Simulation summary

| formula | symmetry | case | functional | volume [Å³ per atom] | lab value |
|---|---|---|---|---|---|
| WTaGe2Si2 | P4/mmm | - | optB88-vdW | 15.3 | - |
| KF | Fm-3m | -1% biaxial strain in the (001) plane | PBEsol+D3 | 18.0 | unstrained KF (Fm-3m): volume 19.11 Å³/atom (diffraction) |
| face-centered cubic Pb | - | P = 1 GPa | PBE | 31.1 | Pb (Fm-3m) at ambient pressure: volume 30.33 Å³/atom (diffraction) |
| NiSi2 | Fm-3m | at 4 GPa | r²SCAN | 12.7 | NiSi2 (Fm-3m) at ambient pressure: volume 13.17 Å³/atom (diffraction) |
| HfSiC2 | P-4m2 | under biaxial strain of +1% in the (001) plane | PET-MAD-S 1.6 (machine-learned potential) | 12.9 | - |
| ilmenite-type MgSnO3 | - | - | LDA+U | 11.2 | - |
| AlAs | - | P = 2 GPa | PBE | 22.8 | AlAs (F-43m) at ambient pressure: volume 22.67 Å³/atom (diffraction) |
| Al3BN2P2 | P-4m2 | - | MACE-MPA-0+D3(BJ) (machine-learned potential) | 12.7 | - |
| SrAl2Si2 | P-3m1 | - | LDA | 21.6 | - |
| zinc-blende CdS | - | under biaxial strain of +1.2% in the (001) plane | PBEsol | 24.9 | unstrained CdS (F-43m): volume 24.81 Å³/atom (diffraction) |
| cubic CdF2 | - | P = 5 GPa | PET-OMAD-S (machine-learned potential) | 12.5 | CdF2 (Fm-3m) at ambient pressure: volume 13.03 Å³/atom (diffraction) |
| TiTaNbC3 | I4mm | - | PET-OMAD-S (machine-learned potential) | 10.6 | - |
| AgAl | P2/m | - | PET-MAD-S 1.6 (machine-learned potential) | 16.4 | AgAl (R-3m): volume 17.18 Å³/atom (diffraction) |
| TiTaN2 | P-3m1 | - | r²SCAN | 10.3 | - |
| LiBC | P6_3/mmc | uniaxial [1-100] strain of +1% | CHGNet 0.3.0 (machine-learned potential) | 7.8 | - |
| ScGaN2 | Cm | - | LDA | 12.2 | - |
| PbS | F-43m | - | r²SCAN+SOC | 35.8 | PbS (Fm-3m): volume 25.98 Å³/atom (200 K, diffraction) |
| cristobalite-type BPO4 | I-4 | under biaxial strain of +3% in the (100) plane | PBEsol+D3 | 10.4 | unstrained BPO4 (I-4): volume 10.38 Å³/atom (diffraction) |
| CdSnS2 | P-4m2 | - | PET-OMAD-S (machine-learned potential) | 28.8 | - |
| fluorite-type LaH2 | - | - | r²SCAN | 15.2 | volume 15.00 Å³/atom (diffraction) |
| Cs2AgYBr6 | Fm-3m | - | PET-OMAD-S (machine-learned potential) | 34.1 | - |
| SiGe | P-3m1 | under biaxial strain of +2% in the (0001) plane | PET-OMat-S (machine-learned potential) | 22.7 | - |
| Tl2InGaSe4 | I-42m | - | revTPSS | 26.8 | - |
| cubic ScN | - | - | r²SCAN | 11.4 | volume 10.94 Å³/atom (diffraction) |